Computed values

- Rb2Te2 (space group #189): r2SCAN+rVV10 highest phonon frequency 183 cm-1, mean phonon frequency 72 cm-1, Debye temperature of the mean phonon frequency 137 K, widest phonon gap 59 cm-1, zero point energy 13.3 meV/atom, isochoric specific heat at 298 K 0.231 J/(g K)
- Ba2HOBr (space group #156): r2SCAN+rVV10 highest phonon frequency 961 cm-1, highest longitudinal phonon frequency at gamma 961 cm-1, mean phonon frequency 277 cm-1, Debye temperature of the mean phonon frequency 532 K, widest phonon gap 271 cm-1, zero point energy 51.6 meV/atom
- Ag(NO3)2 (space group C2/c): r2SCAN+rVV10 (remark: has imaginary modes; may be too low, without LO-TO splitting) highest phonon frequency 1553 cm-1
- La2CoGeO6 (space group #14): r2SCAN+U highest phonon frequency 693 cm-1, mean phonon frequency 317 cm-1, Debye temperature of the mean phonon frequency 609 K, widest phonon gap 18 cm-1, zero point energy 59.0 meV/atom, isochoric specific heat at 298 K 0.397 J/(g K)
- Ag4CdGe2S7 (space group #9): DFT-r2SCAN highest phonon frequency 423 cm-1, highest longitudinal phonon frequency at gamma 423 cm-1, mean phonon frequency 179 cm-1, Debye temperature of the mean phonon frequency 344 K, widest phonon gap 26 cm-1, zero point energy 33.3 meV/atom
- ScNi5 (space group #191): DFT-r2SCAN highest phonon frequency 393 cm-1, mean phonon frequency 198 cm-1, Debye temperature of the mean phonon frequency 380 K, widest phonon gap 0 cm-1, zero point energy 36.8 meV/atom, isochoric specific heat at 298 K 0.406 J/(g K)
- 1T-TaSe2: r2SCAN+rVV10 highest phonon frequency 273 cm-1, mean phonon frequency 155 cm-1, Debye temperature of the mean phonon frequency 298 K, widest phonon gap 55 cm-1, zero point energy 28.9 meV/atom; vs experimental value: Debye temperature 206 K (calorimetric, PPMS specific heat)
- Zr6CoAs2 (space group #189): DFT-r2SCAN highest phonon frequency 245 cm-1, mean phonon frequency 161 cm-1, Debye temperature of the mean phonon frequency 309 K, widest phonon gap 0 cm-1, zero point energy 30.0 meV/atom, isochoric specific heat at 298 K 0.281 J/(g K)
- TiGe2O6 (space group C2/c): DFT-r2SCAN highest phonon frequency 995 cm-1, highest longitudinal phonon frequency at gamma 995 cm-1, mean phonon frequency 422 cm-1, Debye temperature of the mean phonon frequency 809 K, widest phonon gap 61 cm-1, zero point energy 78.4 meV/atom
- BaSm2NiO5 (space group #71): r2SCAN+U highest phonon frequency 754 cm-1, highest longitudinal phonon frequency at gamma 754 cm-1, mean phonon frequency 270 cm-1, Debye temperature of the mean phonon frequency 519 K, widest phonon gap 132 cm-1, zero point energy 50.3 meV/atom
- delafossite EuCuO2: DFT-r2SCAN (remark: may be too low, without LO-TO splitting) highest phonon frequency 693 cm-1
- Ni3Si (space group #221): DFT-r2SCAN highest phonon frequency 358 cm-1, mean phonon frequency 233 cm-1, Debye temperature of the mean phonon frequency 447 K, widest phonon gap 0 cm-1, zero point energy 43.4 meV/atom, isochoric specific heat at 298 K 0.437 J/(g K)
- Ca5In2P6 (space group Pbam): DFT-r2SCAN highest phonon frequency 401 cm-1, mean phonon frequency 193 cm-1, Debye temperature of the mean phonon frequency 370 K, widest phonon gap 52 cm-1, zero point energy 35.9 meV/atom, isochoric specific heat at 298 K 0.485 J/(g K)
- Rb2Nb6VCl18 (space group #148): r2SCAN+U highest phonon frequency 369 cm-1, mean phonon frequency 191 cm-1, Debye temperature of the mean phonon frequency 366 K, widest phonon gap 23 cm-1, zero point energy 35.5 meV/atom, isochoric specific heat at 298 K 0.437 J/(g K)
- Na(CH4ON2)Cl·H2O (space group #5): r2SCAN+rVV10 highest phonon frequency 3615 cm-1, highest longitudinal phonon frequency at gamma 3615 cm-1, mean phonon frequency 1042 cm-1, Debye temperature of the mean phonon frequency 1999 K, widest phonon gap 1694 cm-1, zero point energy 193.8 meV/atom
- InGa7Sb8 (space group F-43m): r2SCAN+rVV10 (remark: may be too low, without LO-TO splitting) highest phonon frequency 225 cm-1
- Li2CeBr6 (space group #162): r2SCAN+rVV10 highest phonon frequency 279 cm-1, highest longitudinal phonon frequency at gamma 278 cm-1, mean phonon frequency 126 cm-1, Debye temperature of the mean phonon frequency 242 K, widest phonon gap 30 cm-1, zero point energy 23.4 meV/atom
- Ag2ZnSiTe4 (space group I-42m): r2SCAN+rVV10 highest phonon frequency 355 cm-1, highest longitudinal phonon frequency at gamma 355 cm-1, mean phonon frequency 130 cm-1, Debye temperature of the mean phonon frequency 250 K, widest phonon gap 145 cm-1, zero point energy 24.2 meV/atom
- Cs2MnF6 (space group #225): r2SCAN+U highest phonon frequency 656 cm-1, highest longitudinal phonon frequency at gamma 654 cm-1, mean phonon frequency 254 cm-1, Debye temperature of the mean phonon frequency 486 K, widest phonon gap 161 cm-1, zero point energy 47.2 meV/atom
- Ag2S (space group #63): DFT-r2SCAN highest phonon frequency 310 cm-1, highest longitudinal phonon frequency at gamma 302 cm-1, mean phonon frequency 124 cm-1, Debye temperature of the mean phonon frequency 239 K, widest phonon gap 88 cm-1, zero point energy 23.1 meV/atom; vs experimental value: Ag2S (α, monoclinic, P21/c): Debye temperature 70 K
- Cd2Ta2O7 (space group #227): DFT-r2SCAN highest phonon frequency 927 cm-1, mean phonon frequency 316 cm-1, Debye temperature of the mean phonon frequency 606 K, widest phonon gap 76 cm-1, zero point energy 58.7 meV/atom, isochoric specific heat at 298 K 0.314 J/(g K)
- orthorhombic Ca2Si: DFT-r2SCAN highest phonon frequency 303 cm-1, highest longitudinal phonon frequency at gamma 303 cm-1, mean phonon frequency 173 cm-1, Debye temperature of the mean phonon frequency 331 K, widest phonon gap 0 cm-1, zero point energy 32.1 meV/atom
- RbSbBrF3 (space group #2): DFT-r2SCAN highest phonon frequency 561 cm-1, highest longitudinal phonon frequency at gamma 561 cm-1, mean phonon frequency 184 cm-1, Debye temperature of the mean phonon frequency 352 K, widest phonon gap 166 cm-1, zero point energy 34.1 meV/atom
- NiRhP (space group P4/nmm): DFT-r2SCAN highest phonon frequency 479 cm-1, mean phonon frequency 233 cm-1, Debye temperature of the mean phonon frequency 446 K, widest phonon gap 39 cm-1, zero point energy 43.3 meV/atom, isochoric specific heat at 298 K 0.345 J/(g K)